La6MnGe2S14 [P3] / r²SCAN (remark: without LO-TO splitting) / top zone-centre optical mode: 426 cm^-1
FeCH3PO3·H2O [#4] / r2SCAN+rVV10 (remark: without LO-TO splitting) / top zone-centre optical mode: 3647 cm^-1
VScZnO4 [#12] / r2SCAN+U (remark: has imaginary modes; without LO-TO splitting) / top zone-centre optical mode: 653 cm^-1
Mn2BaF6 [#162] / r2SCAN+U (remark: without LO-TO splitting) / top zone-centre optical mode: 412 cm^-1
As2Se3 [#62] / r2SCAN+rVV10 (remark: without LO-TO splitting) / top zone-centre optical mode: 280 cm^-1
Mo2Ca3Si3O12 [#230] / PBEsol+U (remark: without LO-TO splitting) / top zone-centre optical mode: 977 cm^-1
Ca5Sb3O [#140] / r2SCAN+rVV10 (remark: has imaginary modes; without LO-TO splitting) / top zone-centre optical mode: 439 cm^-1
La8O8Te3Se [#123] / r²SCAN (remark: without LO-TO splitting) / top zone-centre optical mode: 529 cm^-1
calcium-ferrite-type Co2CaO4 / r2SCAN+U (remark: without LO-TO splitting) / top zone-centre optical mode: 686 cm^-1
WO3 [Pnma] / r²SCAN (remark: has imaginary modes; without LO-TO splitting) / top zone-centre optical mode: 1063 cm^-1
MoO3 [P-1] / r²SCAN (remark: without LO-TO splitting) / top zone-centre optical mode: 1028 cm^-1; vs observed: MoO3 (orthorhombic alpha, Pnma): highest zone-centre phonon = 996 cm⁻¹ (300 K, micro-Raman)
elpasolite ErNaRb2F6 / r²SCAN (remark: has imaginary modes; without LO-TO splitting) / top zone-centre optical mode: 514 cm^-1
Ru2ZrSi [Fm-3m] / r²SCAN (remark: without LO-TO splitting) / top zone-centre optical mode: 261 cm^-1
NiGeS [#29] / r²SCAN (remark: without LO-TO splitting) / top zone-centre optical mode: 380 cm^-1
RuFeSr4O8 [#65] / r2SCAN+U (remark: without LO-TO splitting) / top zone-centre optical mode: 779 cm^-1
RuMgSbO6 [#102] / r²SCAN (remark: without LO-TO splitting) / top zone-centre optical mode: 791 cm^-1